DFT results

- ordered W0.5Mo0.5 (Ama2, No. 40), biaxially strained by +3.6% in the (010) plane: PBEsol lattice constant a 5.179 Å, lattice constant b 6.875 Å, lattice constant c 7.359 Å, density 14.18 g/cm³, mean distance to the nearest neighbour 2.587 Å, shortest distance from Mo to its first shell of neighbours 2.515 Å
- ZrHfSiO6 (P2): PBEsol lattice constant a 5.700 Å, lattice constant b 6.385 Å, lattice constant c 5.733 Å, density 3.513 g/cm³, mean distance to the nearest neighbour 1.767 Å, β of the conventional cell 116.9 °
- cubic strontium stannate (Pm-3m, No. 221), P = 10 GPa: PBEsol volume 12.6 Å³/atom; vs measured: SrSnO3 (Pnma) at ambient pressure: volume 13.07 Å³/atom (diffraction)
- TaC (P3m1), at 2 GPa: rev-vdW-DF2 theoretical band gap 0.00 eV
- MgPbZnS3 (Imm2, No. 44): GLLB-SC mean electron mass 0.39 m_e
- Cs4Ni6AuPb2 (R-3m, No. 166): PBE net moment 0.29 μB/atom
- ordered W0.25Mo0.75Te2 (Pm, No. 6): PBE+D3(BJ) density of states within about 0.4 eV of the Fermi level 0.355 states/eV per atom
- ordered Sn0.2Si0.3Ge0.5 (Imm2, No. 44): r2SCAN energy of formation 0.05 eV/atom
- TiCr2MoN4 (Pmm2): PBEsol density 7.230 g/cm³, mean distance to the nearest neighbour 2.054 Å, lattice constant a 2.747 Å, lattice constant b 5.336 Å, lattice constant c 4.761 Å, mean distance from the Ti site to its 6 nearest neighbours 2.094 Å
- AlGe2TaO6 (Fm-3m, No. 225), P = 7.5 GPa: PBE theoretical smallest direct gap 2.021 eV
- ordered TiSe0.5S0.5 (Imm2, No. 44): PBE theoretical band gap 0.00 eV
- Pb2TiSnO6 (Pmm2), -1.5% biaxial strain in the (001) plane: PBEsol longest distance from Ti to its first shell of neighbours 2.003 Å, strain normal to the (001) plane 2.600 %
- Ni2MnHg (Fm-3m, No. 225), using the Ni2MnIn cell parameters: PBEsol density of states within about 0.2 eV of the Fermi level 0.682 states/eV per atom, mean Fermi velocity 4.245 10⁵ m/s, spin polarisation near the Fermi level -40.12 %, largest spin moment on one atom 3.534 μB
- ordered Sn0.5Si0.5O2 (Cmmm, No. 65): GW (G₀W₀@LDA) theoretical band gap 4.30 eV
- TiV2Sn (I4/mcm, No. 140): PBE largest spin moment on one atom 0.000 μB
- TiAu2 (I4/mmm): PBEsol lattice constant a 3.413 Å, lattice constant c 8.457 Å, density 14.89 g/cm³, mean distance to the nearest neighbour 2.788 Å; vs measured: a = 3.43 Å